Task: estimate the PBEsol result for VCoSi (space group P-62m) (constrained to the MnCoSi lattice).
Answer: net magnetic moment μ 0.02 μB per atom

Q: What does r2SCAN give for Fe3Ni2 (space group P4/mmm) (+1.6% uniaxial strain along [100])?
A: The net magnetic moment μ is 1.97 μB per atom.
When unstrained Fe0.6Ni0.4 (alloy, Fm-3m) is measured, the saturation moment per atom is 1.78 μB (magnetisation).

Q: What does LDA (VWN) give for Co7Ag (space group Fm-3m)?
A: The net magnetic moment μ is 1.43 μB per atom.

Task: estimate the HSE06 result for potassium manganate(V) (K3MnO4) (space group I-42m).
Answer: net magnetic moment μ 0.25 μB per atom

Task: estimate the HSE06 result for Fe2CoPtNi2 (space group P4mm).
Answer: net magnetic moment μ 1.68 μB per atom

Task: estimate the HSE06 result for VAu2 (space group Cmcm) (-3% uniaxial strain along [100]) (remark: doubtful).
Answer: net magnetic moment μ 0.00 μB per atom

Task: estimate the PBEsol+SOC result for cerium monosilicide (CeSi) (space group Pnma).
Answer: net magnetic moment μ 0.23 μB per atom
In the lab, it shows a saturation moment per atom of 0.875 μB (orthorhombic FeB-type, single crystal).

Task: estimate the PBEsol result for VSnO4 (space group I41md) (up-up-down-down magnetic structure).
Answer: net magnetic moment μ 0.00 μB per atom

Q: What does SOGGA11 give for MnNi5Cu6 (space group Immm)?
A: The net magnetic moment μ is 0.39 μB per atom.

Q: What does PBEsol give for FeCo3Ag (space group Cmcm)?
A: The net magnetic moment μ is 1.50 μB per atom.

Task: estimate the r2SCAN result for VSi3C4 (space group R3m) (constrained to the NbSi3C4 lattice).
Answer: net magnetic moment μ 0.12 μB per atom

Task: estimate the PBEsol result for LaNi2S4 (space group I41/a) (AFM stacking of FM (110) layers) (remark: doubtful).
Answer: net magnetic moment μ 0.09 μB per atom